- tetragonal FeO2Sr (P4/mmm): PW91 net magnetic moment μ 1.00 μB/atom
- hexagonal GaN (gallium mononitride) (P6_3/mmc): LDA one-third of the trace of the high-frequency dielectric tensor 8.467, mean long-wavelength refractive index 2.910; vs experimental value: GaN (P63mc): refractive index = 2.5 (298 K); GaN (hexagonal, P63mc): electronic permittivity = 5.35 (298 K)
- orthorhombic Al4CoCu2Pt (Cmmm): MACE-MPA-0 (machine-learned potential) (remark: doubtful: it relaxed to a cell whose proportions differ from the given one's by over 8%) min. optical phonon freq. at Γ (imag. as negative) 84.95 cm⁻¹
- tetragonal Al2Ga5InN8 (I-4m2): HSE06@PBE computed minimum direct energy gap 2.967 eV
- orthorhombic O3PdSr2 (Immm), -1.5% biaxial strain in the (100) plane: PBE lattice parameter along the a axis 3.622 angstrom, cell parameter along the b axis 3.972 angstrom, unit cell dimension c 12.69 angstrom, calculated density 5.994 g cm⁻³, avg. NN distance r_NN 2.156 angstrom, minimum first-shell distance around O 1.986 angstrom; vs experimental value: O3PdSr2 (Immm): a = 3.544, b = 3.97, c = 12.84 Å (diffraction, on the paper's own axes); unstrained O3PdSr2 (Immm): density = 6.06 g/cm³ (X-ray density, X-ray powder diffraction)
- hexagonal HfN2Ti (P-6m2): TPSS DOS within ~0.2 eV of E_F 0.283 states/eV per atom
- trigonal AlIn2O6Y (P3m1), at 9 GPa: PBEsol electron effective mass m* 0.28 m₀
- cubic AgW (Pm-3m): RPBE computed E_g 0.00 eV
- NaFeO2 (C2/m): PBEsol+U (remark: doubtful) direction-averaged hole mass m_h (harmonic mean) 1.179 m₀
- tetragonal As4BaCaPd4 (I4/mmm): r2SCAN heat of formation -0.79 eV per atom
- hexagonal Mo2N7W5 (P-6m2), at 2 GPa: r2SCAN lattice parameter along the a axis 2.856 angstrom, unit cell dimension c 20.18 angstrom, calculated density 14.08 g cm⁻³, avg. NN distance r_NN 2.168 angstrom, minimum first-shell distance around Mo 2.234 angstrom, distance from molybdenum to the furthest atom in its first coordination sphere 2.244 angstrom
- monoclinic CoPd3Pt4Si8 (Pm), +1.2% uniaxial strain along [100]: r2SCAN mean atomic volume 14.6 Å³ per atom
- hexagonal gallium monotelluride (P6_3/mmc): PBEsol+D3(BJ) mean atomic volume 28.1 Å³ per atom; vs experimental value: GaTe (C2/m): volume = 29.94 Å³/atom (diffraction)
- HfTiVN3 (P3m1), +1.6% biaxial strain in the (10-10) plane: MS2 DOS within ~0.2 eV of E_F 0.494 states/eV per atom
- tetragonal PtAl2 (platinum dialuminide) (I4/mmm), -2% biaxial strain in the (001) plane: EAM (force field) mean atomic volume 15.4 Å³ per atom; vs experimental value: unstrained PtAl2 (Fm-3m): volume = 17.20 Å³/atom (diffraction)
- cubic Fe2O6PbSn (Fm-3m): AM05 DOS within ~0.2 eV of E_F 0.410 states/eV per atom, spin polarisation near the Fermi level -1.67 %, max. atomic spin moment m_s 2.711 μB
- C15 Al2Sc: revPBE DOS within ~0.2 eV of E_F 0.604 states/eV per atom
- monoclinic C6Nb2TaTi3 (P2/m), +1.5% shear strain between [100] and [001]: PBE DOS within ~0.4 eV of E_F 0.303 states/eV per atom
- Na9Ga4 (Cmcm), at 3 GPa: MACE-MPA-0 (machine-learned potential) mean atomic volume 23.1 Å³ per atom
- orthorhombic O6ReW (Cmmm): PET-OMAD-S (machine-learned potential) mean atomic volume 14.8 Å³ per atom
- W2SiC (P4/mmm): PET-OMAD-S (machine-learned potential) Hill shear modulus 58.69 GPa, Hill-averaged Young's modulus 163.8 GPa, second-order elastic constant C11 337.0 GPa, second-order elastic constant C12 309.0 GPa, second-order elastic constant C13 139.3 GPa, second-order elastic constant C33 497.7 GPa
- tetragonal ZrTiO4 (zirconium titanate) (P-4m2): PBE heat of formation -3.27 eV per atom; vs experimental value: ZrTiO4 (Pbcn): formation enthalpy = -2024.1 kJ/mol (298 K)
- hexagonal AlNaPt3 (P6/mmm), +2% uniaxial strain along [0001]: PBE DOS within ~0.2 eV of E_F 0.335 states/eV per atom, elastic strain energy 3.166 meV/atom, axial stress under uniaxial loading (tensile positive) 2.890 GPa
- cubic Li3Bi (Fm-3m): LDA Poisson's ratio from the Hill-averaged bulk and shear moduli 0.197
- cubic Cu2Se (dicopper selenide) (Pn-3m): GLLB-SC computed E_g 3.22 eV; vs experimental value: Cu2Se (phase not stated): band gap = 1.4 eV (300 K, indirect)
- AgBr4Ga, atomically thin sheet: PBE ionisation energy 6.17 eV
- tetragonal GeLaO8SiTa (I-4m2), +1.5% biaxial strain in the (100) plane: PBE elastic strain energy 6.956 meV/atom, mean in-plane stress σ_∥ (positive = tensile) 5.685 GPa
- Ru3Pt (Pm-3m): LDA mean atomic volume 13.5 Å³ per atom
- InGa3Sb4 (P3m1), +1.5% biaxial strain in the (0001) plane: PBE mean atomic volume 32.7 Å³ per atom
- NiAsSe3 (C2/m), +4.5% shear strain between [100] and [010]: rev-vdW-DF2 avg. NN distance r_NN 2.434 angstrom, minimum first-shell distance around Se 2.394 angstrom, distance from selenium to the furthest atom in its first coordination sphere 2.672 angstrom
- trigonal Gd2O2Se (gadolinium oxyselenide) (P-3m1), -3.6% uniaxial strain along [0001], other dimensions held: MACE-MPA-0 (machine-learned potential) elastic strain energy 14.26 meV/atom, axial stress under uniaxial loading (tensile positive) -7.148 GPa
- cubic AsSe (arsenic monoselenide) (Fm-3m): PBE bulk modulus B_0 71 GPa